compound & space group & case & functional & remark & result & experiment \\
\hline
Co$_{4}$SnZr & F-43m, cubic & - & DFT-PBEsol & - & near-Fermi-level density of states (DOS, window half-width ≈ 0.2 eV) 1.401 states/eV per atom; spin polarization P close to the Fermi level -47.19 %; arithmetic mean of the Voigt and Reuss shear moduli 55.02 GPa; Young's modulus (Voigt–Reuss–Hill average) 150.5 GPa; C$_{11}$ 255.9 GPa; C$_{12}$ 156.9 GPa & - \\
CoHfNiSi$_{3}$ & R3m, rhombohedral & at 6 gigapascals & DFT (LDA) & - & near-Fermi-level density of states (DOS, window half-width ≈ 0.2 eV) 0.348 states/eV per atom & - \\
HfPt$_{4}$Si$_{2}$Y & P-6m2, hexagonal & - & DFT (LDA) & - & near-Fermi-level density of states (DOS, window half-width ≈ 0.2 eV) 0.175 states/eV per atom & - \\
Ti$_{2}$Zn & P6$_{3}$/mmc, hexagonal & - & r2SCAN+D3(BJ) & doubtful: a missing or small moment may come from starting with too little spin, or none & near-Fermi-level density of states (DOS, window half-width ≈ 0.2 eV) 1.514 states/eV per atom & - \\
ReSiTi & P-62m, hexagonal & - & DFT (LDA) & - & near-Fermi-level density of states (DOS, window half-width ≈ 0.2 eV) 0.259 states/eV per atom & - \\
AgIn$_{4}$Ni & P4/mmm, tetragonal & - & WC+SOC & - & near-Fermi-level density of states (DOS, window half-width ≈ 0.2 eV) 0.392 states/eV per atom & - \\
gupeiite (triiron silicide) & - & - & DFT-HSE06 & - & near-Fermi-level density of states (DOS, window half-width ≈ 0.2 eV) 0.654 states/eV per atom; spin polarization P close to the Fermi level -65.53 %; max. atomic spin moment m$_{s}$ 2.937 Bohr magnetons & ordered moment 1.2 μB (for Fe) \\
Ta3C2 & R-3m & - & DFT-HSE06 & - & near-Fermi-level density of states (DOS, window half-width ≈ 0.2 eV) 0.223 states/eV per atom & - \\